First-principles data

formula	symmetry	experiment	functional	remark	maximum zone-center phonon frequency (no LO-TO splitting) [1/cm]
COS	R3m, no. 160	COS (R3m): highest zone-centre phonon 2004 cm⁻¹ (film, 65 K, infrared transmission at normal incidence)	rev-vdW-DF2	without LO-TO splitting	2000